With DFT (PBE), we obtain for In3GaP4 (P-43m) (-2.4% biaxial strain in the (111) plane) a V/N of 24.1 Å^3/atom.
With AM05, we obtain for YAlN2 (P4/mmm) a direction-averaged hole mass m_h (harmonic mean) of 0.201 m_0, a G_H of 140.6 GPa, a modulus of elasticity (Hill average) of 335.3 GPa, an elastic tensor component C11 of 372.5 GPa and an elastic tensor component C12 of 68.00 GPa.
Calculations on NaPdPSe4 (I4/mcm) (-1.5% biaxial strain in the (100) plane, other dimensions held) with DFT (PBEsol) yield a calculated bandgap of 0.68 eV.
Calculations on Ge3Si5 (P3m1) (-3% (0001) biaxial strain) with DFT-LDA yield an elastic strain energy of 26.90 meV atom⁻¹ and an avg. in-plane stress (+ = tension) of -7.414 GPa.
Calculations on LiRhPtBi (F-43m) (at 6 GPa) with DFT (PBE) yield a V/N of 16.3 Å^3/atom.
With PET-OMat-S (machine-learned potential), we obtain for TaNb3S8 (P3m1) (remark: doubtful: it includes the strain energy of another functional's geometry) a formation energy per atom of -1.00 eV per atom.
Calculations on 2H-Ge (+3.6% (10-10) biaxial strain) with DFT (PBEsol) yield a lattice parameter c of 6.834 Å, a volumetric mass density of 4.995 g/cm^3, a ⟨d_NN⟩ of 2.471 Å, a smallest first-neighbour distance of germanium of 2.471 Å, a longest Ge bond length in the first coordination shell of 2.542 Å and a strain along the (10-10) plane normal of -1.485 %. Experimentally, Ge (P63/mmc) has a = 3.986, c = 6.577 Å (nanostructure, synchrotron X-ray diffraction). Experimentally, unstrained Ge (cubic, Fd-3m) has a density of 5.323 g/cm³ (298 K).
Calculations on Ti2TaVO8 (Pmm2) (+4.5% shear strain between [100] and [001]) with DFT (PBEsol) yield a magnetic moment of 0.13 Bohr magnetons per atom.